{"formula": "La2Si2O7", "sg": "P21", "xc": "SCAN+rVV10", "effective mass of electrons [m0]": 1.25}
{"formula": "cubic ScB12", "xc": "PBEsol+D3(BJ)-ATM", "average volume per atom [Å³ per atom]": 7.6, "experiment": "volume = 7.80 Å³/atom (diffraction)"}
{"formula": "Hf2ZrSnO8", "sg": "P-42m", "xc": "WC", "remark": "doubtful: it includes the strain energy of another functional's geometry", "formation enthalpy [eV atom⁻¹]": -3.25}
{"formula": "calcium magnesium sulfide Ca3MgS4", "sg": "Cmmm", "xc": "G0W0+BSE", "median energy of optical transitions [eV]": 7.300}
{"formula": "Mn5Ga2Ge", "sg": "I-4m2", "xc": "DFT-HSE06", "remark": "not the ground state", "density of states within about 0.4 eV of the Fermi energy [states/eV per atom]": 0.405, "maximum local spin moment [Bohr magnetons]": 4.445}
{"formula": "CHN", "sg": "I4mm", "xc": "TASK", "calculated smallest valence-to-conduction band gap at the same k-point [eV]": 8.230}
{"formula": "Sr2BiSbO2S3", "sg": "P-1", "case": "P-1 chemical order, 60% hetero-pairs", "xc": "DFT-PBEsol", "remark": "doubtful: it relaxed to a cell whose proportions differ from the given one's by over 8%", "energy relative to the ordered Cm structure [meV/atom]": -0.564}
{"formula": "Nb-V compound NbV5", "sg": "Cmmm", "case": "-1.5% (001) biaxial strain", "xc": "DFT-HSE06", "average volume per atom [Å³ per atom]": 13.7}
{"formula": "indium gallium phosphide InGa3P4", "sg": "P3m1", "xc": "GAM", "effective mass of electrons [m0]": 0.21}
{"formula": "zinc cadmium selenide ZnCdSe2", "sg": "R3m", "xc": "WC", "average volume per atom [Å³ per atom]": 25.8}
{"formula": "calcium nickel silicide CaNiSi2", "sg": "P63/mmc", "case": "+1% [0001] uniaxial strain", "xc": "DFT-PBEsol", "average volume per atom [Å³ per atom]": 17.0}
{"formula": "Ag2HgSiSTe3", "sg": "Cm", "xc": "DFT-PBEsol", "effective mass of electrons [m0]": 0.09}
{"formula": "rubidium lead rhodium fluoride RbPbRhF6", "sg": "F-43m", "xc": "DFT-HSE06", "calculated bandgap energy [eV]": 4.05}
{"formula": "TiC", "sg": "Cmmm", "xc": "DFT-PBEsol", "lowest Γ-point phonon frequency excluding acoustic modes (imaginary reported as negative) [1/cm]": 156.5}
{"formula": "TiPt2S2Se4", "sg": "Cm", "case": "sheared by +3% between the [100] and [010] axes", "xc": "HSE06+D3", "calculated bandgap energy [eV]": 1.05}
{"formula": "LaAu2ScO4", "sg": "C2/m", "xc": "SevenNet-l3i5 (machine-learned potential)", "G_VRH [GPa]": 25.29, "Hill-averaged Young's modulus [GPa]": 70.32, "Voigt-Reuss-Hill Poisson ratio ν_VRH": 0.390, "polycrystalline longitudinal elastic wave velocity vl [km/s]": 4.226, "aggregate shear-wave velocity VS [km/s]": 1.794, "ΘD (elastic) [K]": 235.1}
{"formula": "tin platinum sulfide SnPt3S8", "sg": "C2/m", "case": "+2.4% (100) biaxial strain, out-of-plane dimension fixed", "xc": "PBE0", "calculated smallest valence-to-conduction band gap at the same k-point [eV]": 2.433}
{"formula": "Zn4SSe3", "sg": "Pmm2", "xc": "DFT-HSE06", "calculated smallest valence-to-conduction band gap at the same k-point [eV]": 2.466, "reciprocal of the direction-averaged inverse hole effective mass [m0]": 0.353, "G_VRH [GPa]": 30.43, "Hill-averaged Young's modulus [GPa]": 78.97, "Voigt-Reuss-Hill Poisson ratio ν_VRH": 0.298, "polycrystalline longitudinal elastic wave velocity vl [km/s]": 4.627}
{"formula": "copper aluminum indium sulfide Cu4AlInS6", "sg": "Cm", "case": "+1% [001] uniaxial strain", "xc": "DFT-r2SCAN", "lattice parameter a [Å]": 6.528, "cell length b [Å]": 11.31, "c [Å]": 6.590, "mass density [g cm⁻³]": 4.282, "average nearest-neighbour interatomic distance [Å]": 2.280, "minimum first-shell distance around Cu [Å]": 2.250}
{"formula": "Pt2GeSn", "sg": "Fdd2", "xc": "DFT-PBEsol", "average volume per atom [Å³ per atom]": 18.4}
{"formula": "lutetium gallium oxide LuGaO3", "sg": "Pm-3m", "xc": "vdW-DF-C09", "lowest Γ-point phonon frequency excluding acoustic modes (imaginary reported as negative) [1/cm]": -162.5}
{"formula": "Ga6AsP5", "sg": "C222", "xc": "DFT-PBEsol", "average volume per atom [Å³ per atom]": 20.5}
{"formula": "InGa3BAs5", "sg": "R3m", "case": "under an applied pressure of 8 GPa", "xc": "HSE03", "density of states within about 0.2 eV of the Fermi energy [states/eV per atom]": 0.021}
{"formula": "lead zirconium oxide Pb2ZrO6", "sg": "P-3m1", "case": "lattice parameters set to Ce2ZrO6 values", "xc": "DFT-PBEsol", "average nearest-neighbour interatomic distance [Å]": 2.255, "mean bond length between the Pb site and its 8 nearest neighbours [Å]": 2.313}
{"formula": "SnC6Si", "sg": "Amm2", "case": "+1% [010] uniaxial strain", "xc": "rev-vdW-DF2", "energy difference ΔE with respect to the unstrained lattice [meV/atom]": 0.069, "applied uniaxial stress (σ > 0 for tension) [GPa]": 0.214}
{"formula": "hafnium zirconium cobalt antimonide Hf3Zr3CoSb2", "sg": "P-62m", "xc": "DFT-HSE06", "lowest Γ-point phonon frequency excluding acoustic modes (imaginary reported as negative) [1/cm]": 93.51}
{"formula": "lead cadmium tin selenide Pb2CdSnSe4", "sg": "R-3m", "xc": "SevenNet-l3i5 (machine-learned potential)", "B0 [GPa]": 52}
{"formula": "Ru-Al compound Ru2Al3", "sg": "I4/mmm", "case": "+1.5% [100] uniaxial strain", "xc": "r2SCAN-L", "energy difference ΔE with respect to the unstrained lattice [meV/atom]": 2.676, "applied uniaxial stress (σ > 0 for tension) [GPa]": 3.856}
{"formula": "calcium gold phosphide Ca2AuP", "sg": "Cmcm", "xc": "PET-MAD-S 1.6 (machine-learned potential)", "average volume per atom [Å³ per atom]": 26.3}
{"formula": "Sr2In6Ge", "sg": "P-3m1", "xc": "MACE-MPA-0 (machine-learned potential)", "B0 [GPa]": 34}
{"formula": "HfSnS2Se2", "sg": "Cm", "xc": "SCAN+rVV10", "calculated bandgap energy [eV]": 0.00}
{"formula": "platinum nickel fluoride PtNiF2", "sg": "R-3m", "case": "+1.2% (0001) biaxial strain", "xc": "r2SCAN+rVV10", "out-of-plane strain normal to (0001) [%]": -0.753}